First-principles data

When ilmenite-type NiMnO$_3$ is calculated with SevenNet-0 (machine-learned potential), the K$_0$ is 146 GPa. When TaSi$_4$C$_5$ (space group R3m, #160) is calculated with GFN1-xTB (tight binding), the K$_0$ is 185 GPa. When AlGaNP (space group R3m, #160) is calculated with PET-MAD-S 1.6 (machine-learned potential), the K$_0$ is 110 GPa. When WMo3S8 (space group P-6m2) is calculated with PBE+D3(BJ), the K$_0$ is 62 GPa. We ran PET-OMAD-S (machine-learned potential) on Mg$_3$LaSi$_2$ (space group P6/mmm, #191) and found that its K$_0$ is 55 GPa. We ran SevenNet-0 (machine-learned potential) on HfGeO4 (space group P-421m) and found that its K$_0$ is 197 GPa. In experiments on HfGeO4 (I41/a), the bulk modulus is 242 GPa (high-pressure angle-dispersive powder X-ray diffraction). When FeMoWB$_2$ (space group Cmmm, #65) is calculated with SevenNet-l3i5 (machine-learned potential), the K$_0$ is 332 GPa. When α-titanium is calculated with DFT-r2SCAN, the K$_0$ is 118 GPa. When it is measured, the bulk modulus is 101.3 GPa (298 K, ultrasonic sound velocities).